Simulation summary

1. ThCr2Si2-type CeIr2Si2: PET-OMat-S (machine-learned potential) mean atomic volume 17.1 Å³ per atom; vs lab value: volume 17.00 Å³/atom (diffraction)
2. TiP2S6 (No. 43): HSE computed largest energy gap near the Fermi level 2.422 eV, computed occupied-unoccupied gap 2.422 eV
3. monoclinic ZrO2 (P21/c): PBE0@PBE computed lowest direct bandgap 6.369 eV; vs lab value: smallest direct gap 5.3 eV (monoclinic, electron energy loss spectroscopy)
4. B3As2N (Cmc21): GFN1-xTB (tight binding) speed of sound (longitudinal, polycrystalline) 9.160 km/s, transverse wave speed cT in a polycrystalline solid 5.790 km/s, elastic Debye temperature θD 870.0 K
5. (11-20)-oriented BaHfO2 surface (No. 160), d_slab = 5.5 Å: LDA E_surf 0.47 J/m2
6. TeSe11 (No. 5): PBE+D3(BJ) E_form 0.00 eV/atom
7. (11-20)-oriented tin diselenide surface (No. 180), d_slab = 10.0 Å: GGA-PBE work function 5.14 eV; vs lab value: SnSe2 (1T (CdI2-type), P-3m1): work function 5.35 eV (film, (001) face, UPS)
8. ordered Hf0.6Zr0.4S2 (No. 12), freestanding sheet, 1-layer-thick film: vdW-DF-C09 (remark: doubtful: it includes the strain energy of another functional's geometry) E_form -1.74 eV/atom
9. (100)-oriented matlockite PbFCl surface, d_slab = 8.1 Å: LDA computed lowest direct bandgap 3.745 eV; vs lab value: bulk PbFCl (P4/nmm): optical gap 4.59 eV (single crystal, transmission edge)
10. (100)-oriented TaNbCTe surface (No. 44), d_slab = 4.8 Å: GGA-PBE computed bandgap energy 0.00 eV
11. (001)-oriented LuGaO3 surface (No. 12), d_slab = 17.9 Å: HSE E_vac − E_VBM 7.36 eV
12. (001)-oriented potassium fluoride surface (No. 225), d_slab = 21.3 Å: HSE computed bandgap energy 6.74 eV; vs lab value: bulk KF (NaCl structure, Fm-3m): band gap 11.0 eV (approximate value)
13. (110)-oriented rock salt yttrium nitride surface (No. 225), d_slab = 5.2 Å: GGA-PBE work function 2.82 eV
14. ordered Hf0.5Zr0.5O2 (No. 7): GGA-PBEsol average distance from Hf to its 7 nearest neighbors 2.133 Å, average distance from Zr to its 7 nearest neighbors 2.150 Å
15. LiAg3O2 (No. 72), neutral V_{O} defect, 24-atom supercell, elemental reference states: GGA-PBEsol (remark: doubtful: it includes the strain energy of another functional's geometry) formation energy 2.06 eV
16. (110)-oriented chalcopyrite cadmium tin arsenide surface, d_slab = 6.5 Å: GGA-PBE (remark: doubtful: it includes the strain energy of another functional's geometry) E_surf 0.47 J/m2
17. HfSnS2Te2 (No. 6), freestanding sheet, 2-layer slab: PBE+D3(BJ) D(E) averaged from about 0.2 eV below to about 0.2 eV above EF 0.246 states/eV per atom
18. SnGeSeTe (Pm): rev-vdW-DF2 computed bandgap energy 0.26 eV
19. H2CdO2 (No. 164), freestanding sheet, 2-layer slab: r2SCAN+D3(BJ) (remark: doubtful) reciprocal of the direction-averaged inverse hole effective mass 1.143 mₑ
20. tantalum arsenide, (100)-cut slab, ≈9 Å thick, As → Si substitution at the outermost As sites: RPBE work function 4.21 eV
21. SnHgS2 (No. 160), freestanding sheet, 3-layer slab: rSCAN (remark: doubtful) work function 6.70 eV
22. MgAg (No. 156), neutral V_{Mg} defect (site 6 of 6), 48 atoms/cell: GGA-PBE (remark: doubtful) D(E) averaged from about 0.4 eV below to about 0.4 eV above EF 0.279 states/eV per atom
23. boron phosphide, (110)-cut slab, ≈11 Å thick, P → Sb substitution at the outermost P sites: LDA work function 4.29 eV
24. WMoO4 (Cmmm): PET-OMAD-S (machine-learned potential) mean atomic volume 10.9 Å³ per atom